First-principles data

We ran PET-OMAD-S (machine-learned potential) on ZrTa2Nb3 (1 1 0) (space group P4/mmm, #123) (7.0 Å thick) and found that its surface energy is 2.0 J/m². We ran vdW-DF-cx on CoNi5 (space group P2/m, #10) and found that its density of states within about 0.2 eV of the Fermi level is 1.365 states/eV per atom, its spin polarisation near the Fermi level is -75.88 % and its largest spin moment on one atom is 1.654 μB. We ran MVS on Pt3Sb2 (1 1 0) (space group Ibam, #72) (11.1 Å thick) and found that its work function is 4.6 eV. We ran r²SCAN on ZrTi2Pt3Si3 (11-20) (space group P3m1, #156) (8.4 Å thick) and found that its surface energy is 2.2 J/m². When the (11-20) surface of Be2Hf (space group P6/mmm) (9.4 Å film) is calculated with LDA, the theoretical band gap is 0.0 eV. When an O dopant on a N site in K3N (potassium nitride) (space group P6_3/mcm, #193) (1 out of 6) is calculated with vdW-DF2, the substitution energy is -5.1 eV. When LaAu4AgGa2 (11-20) (space group R-3m, #166) (6.7 Å thick) is calculated with r2SCAN+D4, the surface energy is 1.0 J/m². We ran WC on Sc5Se4S (1 1 0) (space group I4/m, #87) (12.0 Å thick) (remark: doubtful: it includes the strain energy of another functional's geometry) and found that its surface energy is 0.8 J/m². We ran GGA-PBEsol on MgLaCu2Ga2 (space group C2/m, #12) (remark: doubtful: it relaxed to a cell whose proportions differ from the given one's by over 8%) and found that its density of states within about 0.4 eV of the Fermi level is 0.583 states/eV per atom. We ran HSE06 on Ga2Al3As2Sb3 (11-20) (space group R3m, #160) (4.2 Å thick) and found that its electron affinity is 3.5 eV. When the (110) surface of TiVMoPt (space group F-43m) (4.3 Å film) is calculated with MS0, the work function is 4.4 eV. We ran PET-OMat-S (machine-learned potential) on La2PtAl6Si4 (space group R-3m) and found that its elastic constant C44 is 37.26 GPa, its Poisson's ratio (Hill average) is 0.311, its longitudinal speed of sound in a polycrystal is 5.306 km/s, its transverse speed of sound in a polycrystal is 2.779 km/s and its elastic Debye temperature is 336.4 K. When CoNi (0 0 1) (space group C2/m, #12) (15.1 Å thick) is calculated with mBEEF, the net magnetic moment is 1.3 μB per atom. When DyIr2Si2 (space group I4/mmm, #139) is calculated with TASK, the density of states within about 0.4 eV of the Fermi level is 0.561 states/eV per atom, the spin polarisation near the Fermi level is -53.58 % and the largest spin moment on one atom is 4.692 μB. Measurements on DyIr2Si2 (I4/mmm) find an ordered moment of 10 μB (for Dy, neutron diffraction and Mössbauer study). When Mn3ReO6 (0 1 0) (space group P2_1/c, #14) (7.8 Å thick) is calculated with GGA-PBEsol (remark: not the ground state; doubtful), the theoretical band gap is 0.0 eV. When a neutral Hf-on-Sn antisite (site 1 of 3) in HfSn3S4Se4 (space group P3m1) (36-atom cell, from the pure elements) is calculated with rev-vdW-DF2, the formation energy is -2.9 eV. We ran PET-OMat-S (machine-learned potential) on La4Te3S (space group R-3m, #166) and found that its bulk modulus is 58 GPa. We ran GGA-PBEsol on BaSrRhO3 (space group C2/m, #12) and found that its formation energy is -2.1 eV per atom. When Sr2Ni (space group P-1, #2) is calculated with r²SCAN, the density of states within about 0.4 eV of the Fermi level is 0.904 states/eV per atom. We ran HSE06 on a neutral C vacancy defect (site 2 of 7) in Hf3Nb3TiC7 (space group Cm, #8) (pure-element reservoirs, 42-atom supercell) (remark: doubtful: it includes the strain energy of another functional's geometry) and found that its formation energy is -0.3 eV. When YWN3 (0 1 0) (space group Pmc2_1, #26) (5.9 Å thick) is calculated with TASK, the theoretical smallest direct gap is 2.909 eV. When a Br dopant on a Cl site in Cs2NaFeCl6 (cesium sodium iron chloride) (space group I4/mmm, #139) (1 out of 18) is calculated with mTASK, the net spin moment of the cell is 15 μB and the largest spin moment on one atom is 4.204 μB. When Zn6S5Se (space group Pm, #6) is calculated with HISS, the theoretical widest gap near the Fermi level is 3.436 eV and the theoretical gap between filled and empty levels is 3.436 eV. We ran GGA-PBEsol on W2Nb2VCr3C6 (space group Pm, #6) and found that its volume is 10 Å³ per atom. We ran r²SCAN on Ag6ZnGa (space group P4/mmm, #123) and found that its density of states within about 0.4 eV of the Fermi level is 0.280 states/eV per atom. When delafossite silver aluminum oxide (space group R-3m, #166) is calculated with ωB97X, the theoretical widest gap near the Fermi level is 7.934 eV and the theoretical gap between filled and empty levels is 7.934 eV. In experiments on it, the band gap is 3.2 eV (3-layer polytype, powder, diffuse reflectance). We ran SevenNet-l3i5 (machine-learned potential) on Y3RhO7 (space group C2221) and found that its volume is 13 Å³ per atom. When pseudobrookite-type Ga2TiO5 is calculated with HSE06+BSE, the binding energy of the lowest direct exciton is 0.567 eV and the refractive index at 589 nm with excitons is 2.160. When MgMoN2 (space group P63/mmc) is calculated with LDA, the theoretical widest gap near the Fermi level is 0.726 eV and the theoretical gap between filled and empty levels is 0.726 eV. We ran HSE06 on a Ga dopant on a Cu site in Cu2Al3 (space group P-3m1, #164) (1 out of 12) and found that its density of states within about 0.4 eV of the Fermi level is 0.239 states/eV per atom. When MgPt3O8 (space group R-3m, #166) is calculated with LDA, the formation energy is -1.0 eV per atom. We ran GGA-PBEsol on the (0 0 1) surface of BaBiBO4 (barium bismuth oxyborate) (space group C2/m, #12) (12.8 Å thick) and found that its surface energy is 0.2 J/m².